monoclinic C18H8N4Te2 (space group No. 12), +1% biaxial strain in the (001) plane / r²SCAN / calculated energy gap 0.00 eV
monoclinic Cd1 Cs4 Ge2 Zn1 (space group No. 12) / HSE06 / calculated energy gap 0.82 eV
monoclinic Hf1 S3 Se1 Sn1 (space group No. 6) / HSE06+D3(BJ) / calculated energy gap 0.56 eV
trigonal Al2 N2 Ta1 Ti3 (space group No. 164), P-3m1 order with 0% unlike pairs / TM / calculated energy gap 0.00 eV
hexagonal Na1 Nb1 Se2 (space group No. 187) / MGGAC / calculated energy gap 0.72 eV
tetragonal Ta1 V8 (space group No. 139) / r²SCAN / calculated energy gap 0.00 eV
tetragonal Ni1 O6 S1 Sr2 (space group No. 87) / r²SCAN+rVV10 / calculated energy gap 0.89 eV
orthorhombic Lu1 N1 O2 Ti1 (space group No. 74) / mBJ / calculated energy gap 1.11 eV
monoclinic As1 Au1 O6 Sr2 (space group No. 12), +1.5% biaxial strain in the (010) plane, other dimensions held / LDA / calculated energy gap 1.44 eV
trigonal S2 Se4 Ta1 Te2 W3 (space group No. 156), P3m1 order with 8% unlike pairs / rev-vdW-DF2 / calculated energy gap 0.00 eV
tetragonal Al1 Sc5 Zn4 (space group No. 123) / HSE06 / calculated energy gap 0.00 eV
triclinic C16H20S2 (space group No. 2) / SCC-DFTB+LJ (tight binding) / calculated energy gap 2.59 eV
In3GaTe2Se2 (space group R3m), -1.2% biaxial strain in the (0001) plane / HSE06+D3 / calculated energy gap 0.80 eV
tetragonal Al4 Co5 (space group No. 139) / HSE06 / calculated energy gap 0.00 eV
trigonal Cd1 Se2 Zn1 (space group No. 156), on the lattice of CdZnS2 / optB88-vdW / calculated energy gap 1.01 eV; vs lab value: unstrained Cd1 Se2 Zn1 (alloy, F-43m): band gap 2.1 eV (experimental value quoted from Adachi's 2009 compilation)
tetragonal Ba4 O10 Sn3 (space group No. 139) / vdW-DF-cx / calculated energy gap 1.25 eV
trigonal Mn1 Te4 Ti1 (space group No. 164), +1.5% biaxial strain in the (0001) plane / rev-vdW-DF2 / calculated energy gap 0.00 eV
tetragonal lead tetraiodide (space group No. 121) / LDA / calculated energy gap 0.43 eV
orthorhombic Ba1 Ni1 Sn2 (space group No. 63) / LDA / calculated energy gap 0.00 eV
rhombohedral Cd4 O5 Zn1 (space group No. 160) / HSE06 / calculated energy gap 1.08 eV; vs lab value: Cd0.8Zn0.2O (alloy, Fm-3m): optical gap 2.52 eV (film, Optical gap)
trigonal Pb5 S5 Sn1 Te1 (space group No. 156) / OFR2 / calculated energy gap 0.16 eV
hexagonal titanium(II) sulfide (space group No. 187), +1.6% biaxial strain in the (11-20) plane / PBEsol+DMFT / calculated energy gap 0.00 eV
rhombohedral N1 O1 Sc2 (space group No. 166) / BEEF-vdW / calculated energy gap 0.00 eV
rhombohedral Ba2 Rh2 Zn1 (space group No. 166), -0.8% biaxial strain in the (10-10) plane / GGA-PBEsol / calculated energy gap 0.00 eV